DFT results

Compound	Symmetry	Case	Method	Remark	Result	expt.
silicon(IV) oxide (SiO2)	C222_1	(110) facet, 13.0-Å-thick slab	PBE0@PBE	-	calculated smallest direct gap 4.529 eV	bulk SiO2 (P42/mnm): optical gap = 8.75 eV (single crystal, 290 K, optical absorption threshold)
Zn2PBr	P3m1	sheet, 1 layer	r2SCAN+D3(BJ)	-	enthalpy of formation -0.5 eV atom⁻¹	-
(010) ordered Hf0.5Zr0.5O2 surface	Pc	5.0-Å-thick slab	HSE06@PBE	-	calculated VBM–CBM gap 5.2 eV	-
Ge3NiPd3Si	Pm	-	DFT (PBEsol)	-	electronic density of states near the Fermi level (within about 0.4 eV) 0.294 states/eV per atom; energy of mixing ΔE_mix (reference states: Pd4SiGe3 and Ni4SiGe3, both in space group P21/m) 16.86 meV per atom	-
Cu	Fm-3m	(111) surface, 16.8 Å film	PBE+D3	-	electronic density of states near the Fermi level (within about 0.2 eV) 0.310 states/eV per atom	-
ZrCoBi	F-43m	neutral Bi-on-Zr antisite, 48-atom cell	DFT (PBE)	doubtful	net μ_spin per cell 0.966 μB	-
(010) Co2FePt3 surface	C2/m	7.6-Å-thick slab	WC	-	calculated VBM–CBM gap 0.0 eV	-
sinoite (disilicon dinitride oxide)	-	(010) facet, 11.0-Å-thick slab	PBE0@PBE	-	IP 7.9 eV	-
BaBiO2Cl	Cmcm	(100) surface, 8.7 Å film	DFT (PBE)	doubtful: it includes the strain energy of another functional's geometry	γ_surf 0.9 J/m2	-
Al2AsEuGa	P3m1	aluminum-site mercury (Hg_Al) (7-fold site), 1-in-12 replacement	DFT (r2SCAN)	-	net μ_spin per cell 41.63 μB; maximum spin magnetic moment on a single atom 6.786 μB	-
VSSe	P63mc	Cl substituting for S, 1 in 8	PBE+D3(BJ)	-	electronic density of states near the Fermi level (within about 0.4 eV) 0.611 states/eV per atom; spin polarisation in the vicinity of the Fermi level -7.78 %; maximum spin magnetic moment on a single atom 0.680 μB	-
ordered KI0.75Cl0.25	Im-3m	-	WC	-	calculated VBM–CBM gap 3.5 eV	-
LaNb2O8Y	C2	neutral oxygen monovacancy (V_O) (site 2 of 4), supercell of 24 atoms	DFT (PBEsol)	-	mean radial displacement of the defect's first coordination shell (positive outward) 0.025 Å; maximum atomic displacement in the host lattice 0.132 Å	-
(100) MoTi surface	Cmmm	9.5-Å-thick slab	DFT (r2SCAN)	-	electronic density of states near the Fermi level (within about 0.2 eV) 1.282 states/eV per atom	-
(100) PtZnZr4 surface	C2/m	10.9-Å-thick slab	DFT (PBEsol)	-	mean nearest-neighbour (NN) spacing 2.772 Å; vertical distance between the film's topmost and bottommost nuclei 8.952 Å; shortest interatomic distance 2.661 Å	-
PS3Zn	C2/m	freestanding sheet, 3 monolayers	HSE06@PBE	-	calculated smallest direct gap 3.505 eV	-
Mo2Si4WZr	Pmm2	-	r2SCAN+SOC	-	electronic density of states near the Fermi level (within about 0.4 eV) 0.489 states/eV per atom	-
ordered Sn0.5Ge0.5O2	Cmmm	-	rigid-ion Morse (force field)	-	atomic volume 11 A^3/atom	-
N3NbTa5	Cm	-	LAK	-	electronic density of states near the Fermi level (within about 0.4 eV) 0.333 states/eV per atom	-
Hf4PtCd	C2/m	-	DFT (PBEsol)	-	electronic density of states near the Fermi level (within about 0.2 eV) 0.609 states/eV per atom	-
defect chalcopyrite HgIn2Te4	-	neutral interstitial neon (Ne_i), pure-element reservoirs, 35-atom supercell	DFT (PBEsol)	-	formation energy 1.0 eV	-
AlLaNiSb	Pmn2_1	-	SevenNet-l3i5 (machine-learned potential)	-	atomic volume 22 A^3/atom	-
BSb	-	neutral B vacancy in a sheet, 32-atom cell, B-rich	DFT (PBE)	doubtful: it includes the strain energy of another functional's geometry	formation energy 0.6 eV	-
aluminium antimonide (AlSb)	-	(110) facet, 17.5-Å-thick slab	HSEsol	-	electron affinity 4.1 eV	electron affinity = 3.65 eV (single crystal, (110) face, photoelectric threshold minus gap)